At the DFT-r2SCAN level, InGa2AsSb2 in P3m1 (-4.5% biaxial strain in the (10-10) plane, other dimensions held) (remark: without LO-TO splitting) shows an ω_max(Γ) of 246 cm⁻¹.
At the DFT-r2SCAN level, NaO₃ (sodium ozonide) in P2₁, monoclinic (at p = 10 GPa) (remark: doubtful: the cells may differ in a second way, such as a distortion that only some of them made, so their differences needn't come from the stated change) shows an electronic density of states near the Fermi level (within about 0.2 eV) of 0.534 states/eV per atom.
At the DFT-r2SCAN level, quartz (silicon dioxide) in P3₂21, trigonal ([0001] axis strained uniaxially by +1.5%) shows a strain energy per atom of 0.904 meV per atom and a uniaxial tensile stress (negative in compression) of 1.526 GPa.
At the DFT-PBEsol level, Ba₃TaN₃ in Cmcm, orthorhombic shows a lowest q = 0 optical phonon frequency ν_opt (minus sign if imaginary) of -60.10 cm⁻¹.
According to DFT-r2SCAN, Ti₃RuPt₂Fe₃Al₃ in Imm2, orthorhombic (remark: doubtful) has an average volume per atom of 13.5 Å^3/atom.
According to DFT-r2SCAN, ScZnAlO₄ in R3m, rhombohedral ([0001] axis strained uniaxially by -3.6%) has a lattice parameter along the a axis of 3.260 angstrom, a c-axis lattice parameter of 24.40 angstrom, a crystallographic density Dx of 4.464 g/cm3, an average distance from each atom to its closest neighbor of 1.902 angstrom, a shortest Al–X distance (X in the first shell) of 1.816 angstrom and a maximum distance from Al to its first-shell neighbors of 1.883 angstrom.
At the SOGGA level, Ca2IrH5 in I4mm (remark: doubtful) shows a mean electronic dielectric constant ε∞ of 7.378 and a directionally averaged long-wavelength refractive index of 2.716.
At the DFT-PBEsol level, Nb₅Ni in Cmmm, orthorhombic (under biaxial strain of -1% in the (001) plane) shows an average volume per atom of 16.2 Å^3/atom. Experiment gives unstrained Nb5Ni (Fd-3m) a volume of 16.44 Å³/atom (diffraction).
At the PET-OMat-S (machine-learned potential) level, Au₃AsTe₄ in I4̄2m, tetragonal shows a K0 of 49 GPa.
At the DFT-HSE06 level, Cs₃TaS₂Se₂ in Fmm2, orthorhombic (under biaxial strain of +1% in the (001) plane) shows a lowest q = 0 optical phonon frequency ν_opt (minus sign if imaginary) of 32.60 cm⁻¹.
At the SevenNet-0 (machine-learned potential) level, SrAg₂Se₂ in R3̄m, rhombohedral shows an energy per atom referenced to the P3̄m1 structure of 84.76 meV per atom.
According to rSCAN, AlB₄N₅ in I4̄, tetragonal (under biaxial strain of +3% in the (001) plane) has a strain energy per atom of 24.27 meV per atom and an average of the two in-plane principal stresses (tension taken as positive) of 18.87 GPa.
At the DFT (LDA) level, RbO2Cl in Cmcm (+1% biaxial strain in the (001) plane) (remark: without LO-TO splitting) shows an ω_max(Γ) of 809 cm⁻¹.
According to HSEsol, GaAl₆P₇ in I4̄m2, tetragonal has a computed Eg of 2.17 eV.
At the DFT (LDA) level, PbHg₂MgTe₄ in I4̄, tetragonal shows an elastic stiffness coefficient c13 of 41.69 GPa, an elastic stiffness coefficient c33 of 50.45 GPa, an elastic stiffness coefficient c44 of 3.35 GPa and a νH of 0.451.
At the DFT-PBEsol level, CuAgCd2Ga2Se6 in P1 shows a K0 of 59 GPa.
According to DFT-r2SCAN, Pb₂MgSn₃Se₆ in C2/m, monoclinic has a harmonic average of the effective mass of holes over crystal directions of 0.207 mₑ.
According to DFT-PBEsol, LaLiOSe in P4/nmm has a harmonic average of the effective mass of holes over crystal directions of 0.583 mₑ, a polycrystalline shear modulus in the Voigt-Reuss-Hill approximation of 39.69 GPa, an E_Hill of 98.46 GPa, an elastic stiffness coefficient c11 of 142.7 GPa and an elastic stiffness coefficient c12 of 33.40 GPa.
According to PBEsol+SOC, Mg₂Co₃Ga in R3̄m, rhombohedral (under biaxial strain of -1% in the (0001) plane) has a computed Eg of 0.00 eV.
At the DFT-r2SCAN level, ordered ZnSe₀.₅S₀.₅ in P4̄m2, tetragonal (superlattice period 1 + 1) (remark: doubtful: two programs disagree under PBEsol) shows a lattice thermal conductivity parallel to c (300 K) of 17.00 W/mK.
According to DFT-PBEsol, Cd₂HgSTe₂ in Cm, monoclinic has an average volume per atom of 30.8 Å^3/atom.
According to HISS, Al₃N₂P in I4̄m2, tetragonal has a computed Eg of 1.43 eV.
According to HSEsol+SOC, ordered Sn₀.₅Si₂.₅As₄ in Pm, monoclinic has a computed Eg of 0.00 eV.
At the DFT-HSE06 level, BaSrPdGa in R3m, rhombohedral (at p = 2 GPa) shows a computed Eg of 0.00 eV.